Simulation summary

At the rigid-ion Morse (force field) level, high-pressure clinoenstatite (magnesium metasilicate) shows a volume of 11.0 Å³ per atom. In experiments on MgSiO3 (Pbca), the volume is 10.42 Å³/atom (diffraction).
At the DFT-LDA level, Co4 Hf1 Rh1 in F4̄3m shows a magnetic moment of 0.97 μB per atom.
According to r2SCAN meta-GGA, Al2 Co3 V1 in P4/mmm has a density of states within about 0.2 eV of the Fermi level of 0.568 states/eV per atom, a spin polarisation near the Fermi level of 77.13 % and a largest spin moment on one atom of 1.029 μB.
According to HSE06 hybrid DFT, Li2GeSe3 in Cc has a calculated band gap of 2.68 eV.
At the DFT (PBEsol) level, Ca1 Fe1 Ge2 Ir1 in F222 (remark: doubtful: it relaxed to a cell whose proportions differ from the given one's by over 8%) shows a volume of 16.9 Å³ per atom.
According to r2SCAN meta-GGA, Ag1 Au1 Pt2 in P2/m ((001) biaxial strain, ε∥ = +2%, ε⊥ = 0) has a lowest optical phonon at the zone centre (negative if imaginary) of 64.20 cm⁻¹.
According to AM05, Ba2 Ir1 N1 Zn1 in P4/mmm has a volume of 24.6 Å³ per atom.
According to DFT (PBEsol), sodium tetraiodoaluminate in I4̄ (remark: doubtful) has a hole mass (harmonic mean over directions) of 2.210 m_e.
At the HSE06 hybrid DFT level, YPdZnGe2 in I-4m2 (on the lattice of YPdZnSi2) shows a density of states within about 0.2 eV of the Fermi level of 0.160 states/eV per atom.
At the r2SCAN meta-GGA level, Cd1 Sb2 in P3̄m1 shows a density of states within about 0.2 eV of the Fermi level of 0.399 states/eV per atom, a mean Fermi velocity of 8.626 10⁵ m/s, a Drude plasma energy (mean over directions) of 6.168 eV, a Drude plasma energy (in the basal plane) of 6.175 eV, a Drude plasma energy (along c) of 6.153 eV and a resistivity times mean free path, ρλ (mean over directions) of 13.66 10⁻¹⁶ Ω m².
According to r2SCAN meta-GGA, Be1 P2 Rb4 in R3̄m has a static dielectric constant of 7.9.
According to DFT (PBEsol), Ba1 O6 P1 V1 in P312 (constrained to the BaVAsO₆ lattice) (remark: doubtful) has a mean electronic relative permittivity of 4.727 and a long-wavelength refractive index (mean over directions) of 2.174.
At the r2SCAN meta-GGA level, Cu1 Hg1 Na1 S4 Sn1 in I4̄ shows a volume of 23.9 Å³ per atom.
At the HSE06 hybrid DFT level, ScBiS2 in P1 shows a formation energy of -1.37 eV per atom.
According to r2SCAN meta-GGA, C1 Hf3 N3 Ta1 in P4/mmm has a formation energy of -1.58 eV per atom.
At the HSE06 hybrid DFT level, Ag1 Cd1 Cu1 S3 Se1 Sn1 in P1 shows a formation energy of -0.48 eV per atom.
At the HSE06 hybrid DFT level, Pt2Al in Cmc21 shows a volume of 15.1 Å³ per atom.
At the HSEsol+SOC level, Mg2Cd2HgTe5 in R3m (-3.6% biaxial strain in the (0001) plane, other dimensions held) shows a calculated smallest direct gap of 1.201 eV, an energy relative to the unstrained cell of 28.84 meV/atom and a mean in-plane stress, positive in tension of -4.118 GPa.
At the DFT (PBEsol) level, Ba2TlTaO6 in Fm-3m shows a lowest optical phonon at the zone centre (negative if imaginary) of -112.3 cm⁻¹, a mean electronic relative permittivity of 5.307, a long-wavelength refractive index (mean over directions) of 2.304 and a birefringence (extraordinary less ordinary index) of 0.000.
At the HSE12 level, Ag2AuTlTiSe4 in P-42m shows a bulk modulus of 34 GPa.
According to MACE-MPA-0 (machine-learned potential), Br4 Na2 Sn1 in Cmmm has a formation energy of -1.39 eV per atom.
According to DFT-LDA, Ca2 Mg1 Te3 in P3̄m1 (remark: doubtful: it includes the strain energy of another functional's geometry) has a formation energy of -1.39 eV per atom.
At the SCAN level, dihafnium silicide in I4/mcm ((001) biaxial strain, ε∥ = +2.4%, ε⊥ = 0) shows a density of states within about 0.2 eV of the Fermi level of 0.351 states/eV per atom.
According to vdW-DF-cx, Al1 Bi1 Cd2 O6 in R3 has a formation energy of -1.56 eV per atom.
According to DFT-LDA, Mg4Se3Te in Cm (-0.5% uniaxial strain along [010]) has a volume of 27.6 Å³ per atom.
According to SevenNet-0 (machine-learned potential), BaPdSe in Cmcm has a highest zone-centre vibration of the computed cell of 113.9 cm⁻¹.
According to HSE06 hybrid DFT, magnesium boron nitride in P6₃/mmc ((0001) biaxial strain, ε∥ = -3%, ε⊥ = 0) has a calculated band gap of 2.90 eV.
At the DFT (PBEsol) level, InAlPSb in R3m (-1.2% uniaxial strain along [1-100]) shows an energy relative to the unstrained cell of 0.630 meV/atom and a uniaxial stress, positive in tension of -0.767 GPa.
At the DFT (PBEsol) level, Cs1 Ge1 I1 O6 in P312 (remark: without LO-TO splitting) shows a highest zone-center phonon of 681 cm⁻¹.
At the r2SCAN meta-GGA level, ZnIr2S4 in Fd-3m (remark: without LO-TO splitting) shows a highest zone-center phonon of 404 cm⁻¹.
According to DFT (PBEsol), Au1 I3 Rb4 in Cmmm has a formation energy of -1.24 eV per atom.
According to HSE06 hybrid DFT, Hf1 Ti3 Zn4 in I4/mmm (remark: doubtful: the cell and its end members may not have kept one structure) has an energy of mixing from TiZn and HfZn in the P4/mmm structure of 102.3 meV/atom.